{"formula": "La3IrPd2Sn3", "sg": "P-62m, #189", "xc": "r2SCAN+SOC", "calculated electronic band gap [eV]": 0.0}
{"formula": "beta-cobalt pyroarsenate (110)", "case": "film 5.0 angstroms in thickness", "xc": "HISS", "calculated electronic band gap [eV]": 5.0}
{"formula": "Cs2Ga3 (101)", "sg": "I4/mmm, #139", "case": "film 5.8 angstroms in thickness", "xc": "HSE06", "calculated electronic band gap [eV]": 0.5}
{"formula": "tetragonal calcium titanate perovskite", "experimental value": "CaTiO3 (Pnma): band gap = 3.51 eV (powder, 295 K, UV-vis)", "xc": "BLYP", "calculated electronic band gap [eV]": 2.3}
{"formula": "CaZnTa2N2O4", "sg": "I-42m, #121", "xc": "mBJ", "calculated electronic band gap [eV]": 2.6}
{"formula": "Ca2ZrSnPN3", "sg": "Pm, #6", "xc": "HSE06", "remark": "doubtful", "calculated electronic band gap [eV]": 0.3}
{"formula": "La3NOS2 (110)", "sg": "C2/m, #12", "case": "film 7.8 angstroms in thickness", "xc": "N12", "calculated electronic band gap [eV]": 2.1}
{"formula": "nickel tungstate", "sg": "P21/c, #14", "experimental value": "NiWO4 (wolframite, P2/c): band gap = 2.97 eV", "xc": "HSE06", "calculated electronic band gap [eV]": 1.2}
{"formula": "Fr2Na3Br5 (010)", "sg": "C2/m, #12", "case": "film 4.7 angstroms in thickness", "xc": "rMS-RPBEl", "calculated electronic band gap [eV]": 4.4}
{"formula": "Sr2Cu3Al6 (10-10)", "sg": "P-62m, #189", "case": "film 20.1 angstroms in thickness", "xc": "HSE06", "calculated electronic band gap [eV]": 0.0}
{"formula": "Pd2Cd", "sg": "P-1, #2", "xc": "optPBE-vdW", "calculated electronic band gap [eV]": 0.0}
{"formula": "In3GaAl2P6", "sg": "Cm", "xc": "evGW0@r2SCAN", "calculated electronic band gap [eV]": 2.3}
{"formula": "MgZrSb (001)", "sg": "I4/mmm, #139", "case": "film 7.4 angstroms in thickness", "xc": "MS-B86bl", "calculated electronic band gap [eV]": 0.0}
{"formula": "NaLiC2N2", "sg": "Pmc21, #26", "xc": "v2-sregTM", "calculated electronic band gap [eV]": 5.8}
{"formula": "Al2TaNbO8", "sg": "Cm, #8", "xc": "B3LYP", "calculated electronic band gap [eV]": 5.5}
{"formula": "InSbSnS (11-20)", "sg": "R3m, #160", "case": "film 9.5 angstroms in thickness", "xc": "HISS+SOC", "calculated electronic band gap [eV]": 1.3}
{"formula": "PtCu3 (0001)", "sg": "P63/mmc, #194", "case": "film 8.4 angstroms in thickness", "experimental value": "bulk PtCu3 (disordered fcc (A1), Fm-3m): band gap = 0 eV (metallic, no gap)", "xc": "LDA", "calculated electronic band gap [eV]": 0.0}
{"formula": "copper indium sulfide (010)", "sg": "Pna21, #33", "case": "film 11.6 angstroms in thickness", "experimental value": "bulk CuInS2 (I-42d): band gap = 1.55 eV (bulk)", "xc": "PBEsol", "calculated electronic band gap [eV]": 0.6}
{"formula": "Nb2PdSi2 (100)", "sg": "P4/mbm, #127", "case": "film 15.9 angstroms in thickness", "xc": "HSE06", "calculated electronic band gap [eV]": 0.0}
{"formula": "selenium (111)", "sg": "Pm-3m, #221", "case": "film 16.1 angstroms in thickness", "experimental value": "bulk Se (gray, helical chains, P3121): band gap = 1.84 eV", "xc": "r2SCAN+D3(BJ)-ATM", "calculated electronic band gap [eV]": 0.0}
{"formula": "Ag2Cd3HgAl2S8", "sg": "Pm", "xc": "HSE06", "calculated electronic band gap [eV]": 1.9}
{"formula": "Pd2AgSn", "sg": "Fm-3m, #225", "xc": "HSE06", "calculated electronic band gap [eV]": 0.0}
{"formula": "BaZn2Al5", "sg": "Immm, #71", "xc": "SOGGA11", "calculated electronic band gap [eV]": 0.0}
{"formula": "radium oxide", "sg": "P63/mmc, #194", "xc": "PBEsol", "calculated electronic band gap [eV]": 2.0}